Simulation summary

LDA gives Mn₃Ga (space group P6₃/mmc) (at 6 GPa) (remark: not the ground state) a N(E) within ~0.2 eV of EF of 1.415 states/eV per atom, a spin polarisation in the vicinity of the Fermi level of 32.45 % and a largest single-site spin moment (m_max) of 0.658 μ_B. In the lab, Mn3Ga (D0_22, I4/mmm) at ambient pressure shows an ordered moment of 3.29 μB (for Mn, 2b site, total magnitude, tilted 21 deg from c-axis, neutron diffraction).
TPSS gives In3Ga3AsSb5 (space group Pmm2) (remark: doubtful: it includes the strain energy of another functional's geometry) a formation energy per atom of 0.01 eV/atom.
HSE06 predicts that BeSe (space group P63/mmc) (at 2 GPa) has a theoretical minimum vertical band gap of 3.330 eV and a hole conductivity effective mass (directional harmonic mean) of 0.375 mₑ. Measurements on BeSe (zincblende, F-43m) at ambient pressure find a smallest direct gap of 5.5 eV (direct gap at zone centre).
HSE06 predicts that post-perovskite MgGeO₃ (space group Cmcm) has a theoretical bandgap of 4.81 eV. Measurements on MgGeO3 (Pbca) find an optical gap of 5.68 eV (polycrystal, 295 K, diffuse reflectance).
r2SCAN+D3(BJ) predicts that Bi₂Se (space group P-3m1) (+1.5% shear deformation between [11-20] and [1-100]) (remark: doubtful: the k-mesh, or the interpolation on it, may be too coarse) has a ΔE vs. the undeformed cell of 0.629 meV atom⁻¹ and a shearing stress of 0.423 GPa.
PET-OMat-S (machine-learned potential) predicts that YNiGe (space group P6₃/mmc) has a bulk elastic modulus of 96 GPa.
r2SCAN+D3(BJ) predicts that Li₄H₁₆PN₃C₄O₁₂ (space group P1) has a theoretical bandgap of 5.78 eV.
r²SCAN predicts that FeCu₈ (space group I4/mmm) has a N(E) within ~0.2 eV of EF of 0.534 states/eV per atom, a spin polarisation in the vicinity of the Fermi level of -48.58 % and a largest single-site spin moment (m_max) of 2.951 μ_B.
RS-DDH predicts that C₅H₄F₂OS₂ (space group C2/c) ((100) in-plane biaxial strain of +1.5%, no out-of-plane cell relaxation) has a theoretical bandgap of 6.45 eV.
HSE06+D3(BJ) predicts that cyclododecasulfur (S) (at 1.5 GPa) has a theoretical bandgap of 2.93 eV. In the lab, S (native sulfur, Fddd) at ambient pressure shows a band gap of 2.6 eV (approximate).
SCAN gives Cs2SnCl2At2 (space group I4/mmm) a cell volume per atom of 43.5 Å3/atom.
evGW0@r2SCAN predicts that CuNCO (space group Cmcm) (remark: doubtful: the step to a band edge, which was taken from another method's bands, may not hold here) has a theoretical minimum vertical band gap of 3.710 eV.